DFT results

HSE06@PBE run on beryllium zinc oxide BeZnO2 (#122), (110) surface, 6.1 Å film finished: computed Eg (direct) = 4.646 eV
DFT (LDA) run on graphite (carbon) (#194), nanosheet, 4 layers (remark: doubtful: the gap is so narrow that the bands may be crossed or inverted) finished: computed Eg (direct) = 0.017 eV [experiment: bulk C (diamond, Fd-3m): smallest direct gap = 7.0 eV (approximate, optical spectrum threshold)]
hybrid DFT (HSE06) run on diamond cubic silicon (001) (#227), 6.8 Å film, hydrogen-capped finished: computed Eg (direct) = 2.443 eV [experiment: bulk Si (Fd-3m): smallest direct gap = 3.4 eV (300 K)]
DFT (LDA) run on MgCdSTe (#160) finished: computed Eg (direct) = 0.596 eV
HSE06@PBE run on Nb2CO2Se (100) (#4), 16.3 Å film finished: computed Eg (direct) = 1.611 eV
DFT-PBE run on α-PbO2-type tin dioxide (001) (#60), 5.3 Å film finished: computed Eg (direct) = 0.807 eV [experiment: SnO2 (Pbcn): band gap = 3.74 eV (film, optical transmission)]
HSE06+D3(BJ) run on 9R-zinc sulfide (11-20) (#160), 7.5 Å film finished: computed Eg (direct) = 4.011 eV [experiment: bulk ZnS (cubic, F-43m): band gap = 3.8 eV (single crystal)]
HSE06@PBE run on ordered Ga0.2Al0.8P (100) (#82), 17.3 Å film finished: computed Eg (direct) = 1.797 eV
HSE06@PBE run on Sn2Pt2S7Se (#8), nanosheet, 1 layer finished: computed Eg (direct) = 2.720 eV
r2SCAN+rVV10 run on 3R-tungsten disulfide, nanosheet, 2 layers finished: computed Eg (direct) = 1.966 eV [experiment: bulk WS2 (3R, R3m): smallest direct gap = 2.06 eV (77 K, A exciton transition energy, exciton binding not added)]
rev-vdW-DF2 run on SnGeSSe (#26), nanosheet, 1 layer finished: computed Eg (direct) = 1.523 eV
PBE0@PBE run on Ga2AlNP2 (100) (#44), 7.3 Å film finished: computed Eg (direct) = 1.919 eV
PBE+D3(BJ) run on ordered MgCl0.5Br1.5 (#10) finished: computed Eg (direct) = 4.606 eV
HSE06@PBE run on GaAlO3 (R-3) finished: computed Eg (direct) = 5.962 eV [experiment: GaAlO3 (alloy, R-3c): band gap = 6.45 eV (film, XPS energy-loss onset)]
LDA (VWN) run on germanium telluride (GeTe), film with its surfaces parallel to the (11-20) planes, about 8 Å thick, with Sn for the outermost Ge finished: computed Eg (direct) = 0.247 eV
PBE+D3(BJ) run on ε-InSe (P-6m2) finished: computed Eg (direct) = 0.315 eV [experiment: band gap = 1.31 eV (4 K, near-band-edge photoluminescence peak)]
hybrid DFT (HSE06) run on Ge4H, nanosheet, with Br for the outermost H finished: computed Eg (direct) = 0.729 eV
HSE06@PBE run on ordered Cd0.5Zn0.5Se (11-20) (#160), 6.3 Å film finished: computed Eg (direct) = 2.454 eV [experiment: bulk Cd0.5Zn0.5Se (alloy, F-43m): band gap = 2.1 eV (experimental value quoted from Adachi's 2009 compilation)]
DFT (LDA) run on In5GaSe5S (#8) finished: computed Eg (direct) = 0.230 eV
HSE06@PBE run on beta-gallium oxide (100), 6.1 Å film finished: computed Eg (direct) = 3.686 eV [experiment: bulk Ga2O3 (β, C2/m): smallest direct gap = 4.9 eV (ARPES)]
PBE+D3(BJ) run on ordered Sb2S1.5Se1.5 (#31), nanosheet, 2 layers finished: computed Eg (direct) = 1.077 eV [experiment: Sb2S1.5Se1.5 (alloy, Pnma): band gap = 1.33 eV (nanostructure, optical absorption)]
PBEsol+D3(BJ) run on Na2HF (P4/mmm) finished: computed Eg (direct) = 4.807 eV
DFT-PBEsol run on TaSiC2 (P63mc), (10-10) surface, 5.5 Å film finished: computed Eg (direct) = 0.278 eV
HSE06@PBE run on wurtzite magnesium selenide (11-20) (#186), 4.2 Å film finished: computed Eg (direct) = 4.163 eV [experiment: bulk MgSe (zinc blende, F-43m): band gap = 4.05 eV (300 K)]